Computed values

Q: What does DFT-PBE give for indium oxide in Pbca (-3% biaxial strain in the (001) plane)?
A: The average in-plane normal stress (+ tensile, − compressive) is -6.687 GPa.

Q: What does rSCAN give for SnReTe$_4$ in P$\bar{6}$m2 (remark: doubtful: it includes the strain energy of another functional's geometry)?
A: The E$_{form}$ is 0.16 eV atom⁻¹.

Q: What does PBE+D3(BJ) give for BiSb$_3$Te$_6$ in Cm (+1% biaxial strain in the (001) plane)?
A: The distance from antimony to the furthest atom in its first coordination sphere is 3.299 angstrom and the lattice strain perpendicular to the (001) planes is -1.288 %.

Task: estimate the DFT (LDA) result for a sheet of InGaTe2 (remark: without LO-TO splitting).
Answer: highest-frequency Γ mode without LO–TO splitting 254 cm^-1

Q: What does optB88-vdW give for ordered WSe$_{1.25}$Te$_{0.75}$ in Cm (remark: doubtful: the k-points may have missed a band edge, or a crossing of bands)?
A: The electron effective mass m* is 0.47 m₀.

Q: What does PET-OMat-S (machine-learned potential) give for AuCuSn$_2$ in P$\bar{3}$m1 (+3% biaxial strain in the (0001) plane)?
A: The volume per atom is 22.5 Å3/atom.

Task: estimate the DFT-r2SCAN result for a free-standing 2D crystal of germanium diselenide (+3.2% biaxial strain in its plane).
Answer: E$_{vac}$ − E$_{CBM}$ 5.90 eV

Measurements on unstrained WN2 (R-3m) find a volume of 13.18 Å³/atom (diffraction).
Q: What does DFT-PBE give for tungsten dinitride in P6$_3$/mmc (+2.4% uniaxial strain along [0001])?
A: The volume per atom is 9.8 Å3/atom.

Q: What does DFT-r2SCAN give for ordered In0.5Ga0.5AlO3 in Cm (-2% (010) biaxial strain)?
A: The volume per atom is 10.6 Å3/atom.

In experiments on Ta (Im-3m) at ambient pressure, the volume is 18.06 Å³/atom (diffraction).
Q: What does DFT-r2SCAN give for bcc tantalum (at 4 GPa)?
A: The volume per atom is 17.8 Å3/atom.

Q: What does DFT-r2SCAN give for Cu$_5$NiSn$_2$ in Amm2?
A: The near-Fermi-level density of states (DOS, window half-width ≈ 0.2 eV) is 0.380 states/eV per atom.

Q: What does DFT-PBE give for V$_4$Ir$_7$Si$_2$ in Pbam?
A: The lattice parameter a is 6.165 angstrom, the unit-cell edge length b is 15.51 angstrom and the c-axis lattice parameter is 3.845 angstrom.

Q: What does DFT-r2SCAN give for wurtzite beryllium sulfide in P6$_3$mc?
A: The hole effective mass (harmonic mean over directions) is 0.585 m₀.

Q: What does SevenNet-l3i5 (machine-learned potential) give for HfMoN2 in C2/m?
A: The E$_{form}$ is -0.98 eV atom⁻¹.

Q: What does PET-OMat-S (machine-learned potential) give for WCo$_3$Si$_8$ in Cmmm?
A: The polycrystalline shear modulus in the Voigt-Reuss-Hill approximation is 29.89 GPa and the Young's modulus E in the Hill approximation is 84.15 GPa.

Task: estimate the PET-OMat-S (machine-learned potential) result for ordered Al$_{0.25}$In$_{0.75}$As in P$\bar{4}$3m.
Answer: E$_{form}$ -0.29 eV atom⁻¹

Q: What does DFT-PBEsol give for Ta5MoC3N3 in P3m1 (+1% uniaxial strain along [11-20])?
A: The volume per atom is 10.6 Å3/atom.

Task: estimate the PET-OMat-S (machine-learned potential) result for Hf$_2$TiN$_3$ in P2/m.
Answer: volume per atom 11.1 Å3/atom

Q: What does optB88-vdW give for Nb$_3$W$_4$ in Cm (+3% shear strain between [010] and [001]) (remark: doubtful: the differences between the cells may be largely numerical noise or rounding)?
A: The near-Fermi-level density of states (DOS, window half-width ≈ 0.2 eV) is 0.534 states/eV per atom.

Task: estimate the GW (G0W0 from PBE) result for KAlF4 in Cmmm.
Answer: calculated energy band gap 11.00 eV

Q: What does DFT-r2SCAN give for Mg2SnGeO6 in R3 (on the lattice of Mg2TiGeO6)?
A: The calculated lowest direct band-gap energy E$_{dir}$ is 4.678 eV.

Task: estimate the MACE-MPA-0 (machine-learned potential) result for ordered Ge$_{0.125}$Si$_{0.875}$ in P$\bar{4}$3m (+1% uniaxial strain along [111]).
Answer: lowest zone-center optical phonon frequency (negative if imaginary) 130.5 cm^-1

Q: What does rVV10 give for TaV$_4$Si$_3$ in I4/mcm?
A: The near-Fermi-level density of states (DOS, window half-width ≈ 0.4 eV) is 0.765 states/eV per atom.

Q: What does MACE-MPA-0 (machine-learned potential) give for Sc$_2$Ag$_5$Al in R$\bar{3}$m (-2% uniaxial strain along [11-20])?
A: The volume per atom is 18.5 Å3/atom.